Computed values

trigonal CdPbTeO6 (space group P312, No. 149), neutral missing oxygen atom | r2SCANh | net magnetic moment of the vacancy supercell relative to the pristine supercell: 0.00 μB
D022 Pt3V (space group I4/mmm, No. 139) | r2SCAN | shear modulus G: 119 GPa | Young's modulus: 309 GPa
orthorhombic Mo2ThO8 (space group P212121, No. 19) | r2SCAN | magnetic moment: 0.00 μ_B/atom
monoclinic MgBa2O3 (space group C2/c, No. 15) | r2SCAN+rVV10 | magnetic moment: 0.00 μ_B/atom
tetragonal Pd2LaSrAs2O2 (space group P4mm, No. 99) | r2SCAN | mass density: 6.61 g/cm^3 | energy relative to competing phases: 49 meV per atom | cohesive energy: 5.00 eV/atom | DOS at the Fermi level: 0.27 per eV per atom
hexagonal GaAuCu (space group P-62m, No. 189) | r2SCAN | K_0: 134 GPa
orthorhombic VCuS3 (space group C2221, No. 20) | r2SCAN | calculated direct gap E_g^dir: 1.03 eV
Al4As3P (space group I-42m) | HSE06 | calculated direct gap E_g^dir: 2.11 eV
cubic AlMo2W (space group Fm-3m, No. 225) | r2SCAN | formation energy from the elements: -0.01 eV/atom
CoNi (space group R-3m) | r2SCAN | formation energy from the elements: 0.02 eV/atom
monoclinic Li2B6O9F2 (space group Cc, No. 9) | r2SCAN | K_0: 40 GPa
trigonal CdSe (space group P3121, No. 152) | r2SCAN+rVV10 | K_0: 18 GPa [experiment: CdSe (wurtzite, P63mc): bulk modulus = 53 GPa]
Li2CdSnS4 (space group C2221) | r2SCAN+rVV10 | magnetic moment: 0.00 μ_B/atom
orthorhombic InTa4B4 (space group Immm, No. 71) | r2SCAN | mass density: 12.67 g/cm^3 | cohesive energy: 7.27 eV/atom | DOS at the Fermi level: 0.256 per eV per atom
monoclinic ordered Cs0.5Na0.5C4Bi2Se (space group C2/m, No. 12) | r2SCAN+rVV10 | mean atomic volume: 23.1 Å^3/atom
orthorhombic Al2Be7Pd9 (space group Cmmm, No. 65) | r2SCAN | formation energy from the elements: -0.62 eV/atom
TiCuGaGe (space group Pmmm), (111) surface | r2SCAN | E_vac − E_F: 4.52 eV
SrPu2O4 (space group Pnma) | r2SCAN | mass density: 9.74 g/cm^3 | energy relative to competing phases: 27 meV per atom | cohesive energy: 6.08 eV/atom
Au2Ta12N11 (space group P63/mmc) | r2SCAN | formation energy from the elements: -1.18 eV/atom
InGaN2 (space group P-4m2) | HSE06 | calculated bandgap energy: 0.99 eV [experiment: In0.5Ga0.5N (alloy, wurtzite, P63mc): band gap = 1.75 eV (film, 295 K, optical absorption)]
triclinic Ti8InSi15O47F (space group P1, No. 1) | r2SCANh | mass density: 3.33 g/cm^3
monoclinic Zr4BaN6 (space group P21/m, No. 11) | r2SCAN | shear modulus G: 51 GPa | Young's modulus: 136 GPa
orthorhombic GaHf (space group Cmcm, No. 63) | PBEsol | magnetic moment: 0.00 μ_B/atom
orthorhombic Cr2NbC2 (space group Cmcm, No. 63) | r2SCAN | mean atomic volume: 11.0 Å^3/atom